DFT results

Within DFT (PBEsol), neutral H in an interstitial position in PtCo8 (I4/mmm, no. 139) (27-atom supercell) is found to have a N(E) within ~0.4 eV of E_F of 1.064 states/eV per atom, a spin polarisation in the vicinity of the Fermi level of -57.19 %, a net magnetic moment of the simulation cell (spin only) of 40.49 Bohr magnetons and a largest on-site spin moment of 1.749 Bohr magnetons. Within DFT (PBEsol), the Zn3Y(001) surface (Pnma, no. 62) (film 14.9 angstroms in thickness) is found to have a N(E) within ~0.2 eV of E_F of 0.612 states/eV per atom. Within DFT (PBEsol), Ga-site Ge in Al5GaAs6 (P-4m2, no. 115) (1 of 4 replaced) (remark: doubtful) is found to have a net magnetic moment of the simulation cell (spin only) of 0.182 Bohr magnetons and a largest on-site spin moment of 0.026 Bohr magnetons. Within DFT (r2SCAN), Cu4FeS4 (I-42m, no. 121) is found to have a lattice parameter a of 5.332 Å, a c lattice constant of 10.53 Å, a density of 4.864 g/cm3, a mean nearest-neighbour distance of 2.289 Å and a mean nearest-neighbour (NN) distance of sulfur for a coordination number of 5 of 2.296 Å. In the lab, Nb4Ba5LiO15 (R-3m) shows a = 5.801, c = 35.675 Å (298 K, diffraction). Nb4Ba5LiO15 (R-3m, no. 166) was studied in DFT (r2SCAN), where its lattice parameter a equals 5.803 Å and its c lattice constant equals 35.75 Å. trigonal silver fulminate (AgNCO) (R-3, no. 148) was studied in SevenNet-0 (machine-learned potential) (remark: doubtful: it relaxed to a cell whose proportions differ from the given one's by over 8%), where its formation energy equals 0.26 eV/atom. Within DFT (r2SCAN), a film, in (100) orientation, of NiPt2W (~10 Å thick ({110} of the parent tetragonal lattice), outermost Ni replaced by Mn) is found to have a N(E) within ~0.2 eV of E_F of 0.689 states/eV per atom, a spin polarisation in the vicinity of the Fermi level of -8.67 % and a largest on-site spin moment of 4.425 Bohr magnetons. A film, in (100) orientation, of Rb2PBr5 (~12 Å thick, indexed on the ordered crystal's axes) was studied in DFT (PBEsol), where its lattice parameter a equals 7.706 Å, its b equals 9.271 Å, its mean nearest-neighbour distance equals 2.711 Å and its distance between the outermost atomic planes equals 11.23 Å. Within DFT (PBEsol), the Sc3Se2S(001) surface (Immm, no. 71) (film 22.8 angstroms in thickness) is found to have a N(E) within ~0.2 eV of E_F of 0.511 states/eV per atom. Within DFT (r2SCAN), In7Au2Sr3 (C2/m, no. 12) is found to have a lattice parameter a of 10.79 Å, a b of 6.242 Å and a c lattice constant of 10.17 Å. Within DFT (PBEsol), Ni4PtCo4 (I4/mmm, no. 139) is found to have an elastic constant C13 of 195.2 GPa, an elastic constant C33 of 321.6 GPa, an elastic constant C44 of 165.3 GPa, a largest on-site spin moment of 1.725 Bohr magnetons, a Poisson's ratio (Hill) of 0.294 and a longitudinal wave velocity of the polycrystalline aggregate of 5.930 km s⁻¹. Within DFT (r2SCAN), a neutral Si-on-Sn antisite in GeSi3C3Sn (C2) (32-atom cell, from the pure elements) is found to have an E_form of -1.00 eV. Ag substituting for Sn in NiAs-type PtSn (P63/mmc) (1 in 16) was studied in DFT (r2SCAN), where its N(E) within ~0.4 eV of E_F equals 0.347 states/eV per atom. When PbSe0.5Te0.5 (alloy, Fm-3m) is measured, the band gap is 0.3 eV (300 K, optical gap). ordered PbSe0.5Te0.5 (C2/m, no. 12) was studied in DFT (PBEsol), where its calculated band gap equals 0.39 eV. Co8Fe (I4/mmm, no. 139) was studied in hybrid DFT (HSE06), where its calculated band gap equals 0.00 eV. The (010) surface of Pd5Ag (Cmmm) (5.9 Å film) was studied in hybrid DFT (HSE06) (remark: doubtful: it includes the strain energy of another functional's geometry), where its surface energy σ equals 1.45 J/m². A film, in (100) orientation, of Ni5Pd4Fe4 (around 9 Å in thickness, indices relative to the ordered structure's axes, outermost Fe exchanged for Mn) was studied in HISS, where its largest on-site spin moment equals 4.407 Bohr magnetons. LaCaS2 (P4/mmm, no. 123) was studied in HISS+SOC, where its calculated band gap equals 0.00 eV. Within r²SCAN+D3(BJ)-ATM, O-site Cl (site 2 of 3) in double perovskite NbScSr2O6 (P2_1/c, no. 14) (1 of 24 replaced) (remark: doubtful) is found to have a net magnetic moment of the simulation cell (spin only) of 0.000 Bohr magnetons and a largest on-site spin moment of 0.000 Bohr magnetons. Within hybrid DFT (HSE06), the Ti5Mg(11-20) surface (P-6m2, no. 187) (film 4.4 angstroms in thickness) is found to have a N(E) within ~0.2 eV of E_F of 0.620 states/eV per atom. Ta-site Zr in ordered Ta0.5Nb0.5VO3 (R3, no. 146) (1 of 4 replaced) was studied in DFT (PBEsol) (remark: doubtful: the cell isn't fully relaxed), where its N(E) within ~0.4 eV of E_F equals 0.451 states/eV per atom, its spin polarisation in the vicinity of the Fermi level equals 13.90 %, its net magnetic moment of the simulation cell (spin only) equals 12.94 Bohr magnetons and its largest on-site spin moment equals 1.523 Bohr magnetons. A film, in (001) orientation, of Ga2Ni2Sr (around 9 Å in thickness, indices relative to the ordered structure's axes, outermost Ni exchanged for Pt) was studied in SG4, where its electron work function equals 3.79 eV. Within DFT (r2SCAN), Ta4TiNb4 (Fmmm) is found to have a formation energy of 0.02 eV/atom. A neutral Al-on-Ti antisite defect in AlRu2Ti (P4/mmm, no. 123) (32-atom supercell) was studied in DFT (r2SCAN), where its mean radial shift ⟨Δr⟩ of the defect's first neighbours (negative if inward) equals -0.003 Å and its largest displacement of a host atom equals 0.040 Å.